[vdW-DF] Cs2SnBrI5 [I4mm] (remark: doubtful: the gap is so narrow that the bands may be inverted): electron band mass = 0.24 m₀
[MACE-MPA-0 (machine-learned potential)] Pb2TiSnO6 [Amm2]: mean atomic volume = 13.8 A^3/atom
[rev-vdW-DF2] B2NAs [P-3m1]: density of electronic states g(E) within roughly 0.2 eV on either side of the Fermi level = 0.102 states/eV per atom
[GFN1-xTB (tight binding)] ordered MoS1.5Se0.5 [P3m1], (0001) in-plane biaxial strain of -3% (remark: doubtful: it relaxed to a cell whose proportions differ from the given one's by over 8%): mean atomic volume = 17.5 A^3/atom
[PBE+D3(BJ)] PtSSe [P3m1], P3m1 atomic arrangement with 12% mixed pairs: energy difference ΔE with respect to the P3m1 arrangement having 25% dissimilar-atom pairs = 3.406 meV atom⁻¹
[GGA-PBEsol] SnCoCu2S4 [Fmm2], [010] axis strained uniaxially by +3%: mean atomic volume = 18.9 A^3/atom [experiment: unstrained SnCoCu2S4 (I-42m): volume 19.63 Å³/atom (diffraction)]
[GGA-PBEsol] FeCo6 [R-3m], +1.5% biaxial strain in the (0001) plane: net magnetic moment μ = 1.74 μB/atom
[GGA-PBE] PbTiSr2O6 [P4/mmm] (remark: doubtful: the gap is so narrow that the bands may be inverted): hole effective mass (harmonic mean over directions) = 0.553 m₀
[LDA] Al6N5Sb [Cm]: density of electronic states g(E) within roughly 0.4 eV on either side of the Fermi level = 0.107 states/eV per atom
[GGA-PBE] MgSiN2 [R3m], (0001) in-plane biaxial strain of +3%: mean atomic volume = 11.6 A^3/atom
[LDA] rock-salt PbS, +1% (001) biaxial strain, out-of-plane dimension fixed: lowest ω_opt(Γ) (< 0 if imaginary) = 25.81 cm-1
[GGA-PBE] Al7As4Sb3 [R3m], +0.5% biaxial strain in the (0001) plane: unit-cell edge length a = 4.225 Å, unit-cell parameter c = 71.98 Å, D_calc = 3.823 g/cm^3, mean nearest-neighbour distance = 2.539 Å, shortest bond length from Al to its first coordination sphere = 2.487 Å, maximum distance from Al to its first-shell neighbors = 2.685 Å
[GGA-PBE] ZnO [P4_2/mnm], [001] axis strained uniaxially by -1%: lowest ω_opt(Γ) (< 0 if imaginary) = 55.15 cm-1
[GGA-PBEsol] TiRbCsF6 [P3m1]: mean atomic volume = 17.3 A^3/atom
[LDA] ordered W0.5Mo0.5S2 [P-6m2], shear strain of +5.4% between the [1-100] and [0001] directions (remark: doubtful): electron band mass = 0.52 m₀
[GGA-PBE] AlGa2P3 [P3m1] (remark: without LO-TO splitting): highest-frequency Γ mode without LO–TO splitting = 430 cm-1
[PBE+D3(BJ)] SnMo2WTe8, 2D sheet: unit-cell edge length a = 3.496 Å, lattice constant b = 6.266 Å, mean nearest-neighbour distance = 2.773 Å, thickness between the outermost atoms = 11.28 Å, shortest bond length from Sn to its first coordination sphere = 2.876 Å, maximum distance from Sn to its first-shell neighbors = 3.496 Å
[r²SCAN] FePd3 [P4/mmm] (remark: not the ground state): mean atomic volume = 14.4 A^3/atom
[GLLB-SC] MoZn3N4 [P2_1]: hole effective mass (harmonic mean over directions) = 0.892 m₀
[GGA-PBEsol] Mo4W3 [R3m], +1.5% [0001] uniaxial strain, lateral dimensions fixed: density of electronic states g(E) within roughly 0.2 eV on either side of the Fermi level = 0.538 states/eV per atom, E_strain = 4.510 meV atom⁻¹, uniaxial stress σ (positive in tension) = 6.407 GPa
[optB88-vdW] Si2GeO6 [C2], +1% uniaxial strain along [010]: computed band-gap energy = 4.63 eV
[optB88-vdW] NbTaC [P3m1] (remark: doubtful: it includes the strain energy of another functional's geometry): E_form = -0.61 eV atom⁻¹
[LDA] ordered Sb2S1.5Te1.5 [C2/m], (001) in-plane biaxial strain of +2%: E_strain = 4.475 meV atom⁻¹, average in-plane stress (σ_xx + σ_yy)/2 (tensile > 0) = 1.230 GPa
[vdW-DF-cx] Sn2CdCaLi4 [R-3m]: E_form = -0.42 eV atom⁻¹
[GGA-PBEsol] KMgP [P4/nmm], -4.5% biaxial strain in the (110) plane: lowest ω_opt(Γ) (< 0 if imaginary) = 101.3 cm-1, relative permittivity ε_r (electronic contribution, averaged over directions) = 6.076, static refractive index n(0) averaged over directions = 2.465
[LDA] TaAlO4 [Pc], cell parameters taken from ScTaO4: lowest ω_opt(Γ) (< 0 if imaginary) = 125.6 cm-1
[LDA] α-Li3N (remark: without LO-TO splitting): highest-frequency Γ mode without LO–TO splitting = 712 cm-1
[WC] hcp Li [P6_3/mmc]: mean atomic volume = 20.7 A^3/atom [experiment: volume 21.34 Å³/atom (78 K, diffraction)]
[PBE0] SiGe [R3m], +1% biaxial strain in the (0001) plane (remark: doubtful: the k-points may have missed a band edge, or a crossing of bands): computed band-gap energy = 1.63 eV [experiment: Si0.5Ge0.5 (alloy, amorphous): optical gap 1.43 eV (film, hydrogenated a-Si,Ge:H, about 50 at.% Ge, magnetron sputtered, Tauc plot)]
[GGA-PBEsol] ordered LiCl0.5Br0.5 [P3m1], +2% (0001) biaxial strain, out-of-plane dimension fixed: lowest ω_opt(Γ) (< 0 if imaginary) = 60.76 cm-1, relative permittivity ε_r (electronic contribution, averaged over directions) = 2.653
[SevenNet-0+D3(BJ) (machine-learned potential)] YAlO3 [P3m1] (remark: without LO-TO splitting): highest-frequency Γ mode without LO–TO splitting = 725 cm-1
[MEAM (force field)] Ni9Fe2Mn [Cmmm], (001) in-plane biaxial strain of -0.5%: mean atomic volume = 11.2 A^3/atom